Simulation summary

γ-TiAl in P4/mmm was studied in DFT-PBEsol, where its volume equals 15.8 Å³ per atom.
Within DFT-PBEsol, beta-tin Ge is found to have a volume of 18.3 Å³ per atom. As measured, Ge (Fd-3m) has a volume of 22.64 Å³/atom (298 K, diffraction).
Within PET-OMAD-S (machine-learned potential), hexagonal YAgO2 in P63/mmc is found to have a volume of 16.1 Å³ per atom.
tetragonal TiAlN2 in P4/mmm was studied in DFT-r2SCAN, where its volume equals 9.0 Å³ per atom.
Within DFT-PBEsol, zinc-blende GaN in F-43m is found to have a volume of 11.4 Å³ per atom. In the lab, GaN (P63mc) shows a volume of 11.52 Å³/atom (diffraction).
Within DFT-PBEsol, Hg2STe in P-4m2 is found to have a volume of 29.9 Å³ per atom.
Within PET-OMat-S (machine-learned potential), cubic Ti in Im-3m is found to have a volume of 17.2 Å³ per atom. Experimentally, it has a volume of 17.68 Å³/atom (298 K, diffraction).
W2IrPt in Pmm2 was studied in DFT-PBEsol, where its volume equals 14.9 Å³ per atom.
Within r2SCAN+rVV10, zinc-blende CdTe in F-43m (at 2 GPa) is found to have a volume of 33.3 Å³ per atom. Measurements on CdTe (F-43m) at ambient pressure find a volume of 34.01 Å³/atom (diffraction).
rhombohedral GaAlN2 in R3m (-0.8% (0001) biaxial strain) was studied in PET-MAD-S 1.6 (machine-learned potential), where its volume equals 10.8 Å³ per atom.
rock-salt ZrC in Fm-3m (+1.5% uniaxial strain along [110]) was studied in MACE-MPA-0 (machine-learned potential), where its volume equals 13.3 Å³ per atom. In the lab, unstrained ZrC (Fm-3m) shows a volume of 12.98 Å³/atom (298 K, diffraction).
trigonal RuIrAgTi in P3m1 was studied in DFT (LDA), where its volume equals 14.5 Å³ per atom.
GaBAs2 in R3m (-0.75% biaxial strain in the (0001) plane) was studied in MACE-MPA-0+D3(BJ) (machine-learned potential), where its volume equals 17.9 Å³ per atom.
Within MACE-MPA-0 (machine-learned potential), cuprite Cu2O (pressure: 20 GPa) is found to have a volume of 11.7 Å³ per atom. Experimentally, Cu2O (Pn-3m) at ambient pressure has a volume of 12.97 Å³/atom (diffraction).
zinc-blende GaP in F-43m was studied in DFT-PBE, where its volume equals 20.8 Å³ per atom. Measurements on it find a volume of 20.24 Å³/atom (diffraction).
hexagonal NbB2 was studied in DFT-r2SCAN, where its volume equals 9.2 Å³ per atom.
theta-TaN in P-6m2 was studied in PET-OMat-S (machine-learned potential), where its volume equals 11.0 Å³ per atom. In the lab, TaN (P-6m2) shows a volume of 10.78 Å³/atom (diffraction).
tetragonal TiVC2 in P-4m2 was studied in PET-MAD-S 1.6 (machine-learned potential), where its volume equals 12.3 Å³ per atom.
Within DFT-r2SCAN, trigonal TiAgAl2 in P3m1 is found to have a volume of 16.4 Å³ per atom.
Within PBE+D3(BJ), cubic Li3Sb (pressure: 3 GPa) is found to have a volume of 15.1 Å³ per atom. Experimentally, Li3Sb (Fm-3m) at ambient pressure has a volume of 17.75 Å³/atom (diffraction).
Within EAM (force field), auricupride (AuCu3) (pressure: 12 GPa) is found to have a volume of 12.4 Å³ per atom. In the lab, AuCu3 (Pm-3m) at ambient pressure shows a volume of 13.08 Å³/atom (diffraction).
cubic CaLi in Pm-3m was studied in DFT-PBE, where its volume equals 31.3 Å³ per atom.
antifluorite Na2O (pressure: 15 GPa) was studied in PET-OMAD-S (machine-learned potential), where its volume equals 11.6 Å³ per atom. When Na2O (Fm-3m) at ambient pressure is measured, the volume is 14.25 Å³/atom (diffraction).
cubic Rh2P in Fm-3m was studied in DFT-PBE, where its volume equals 14.3 Å³ per atom. When it is measured, the volume is 13.85 Å³/atom (diffraction).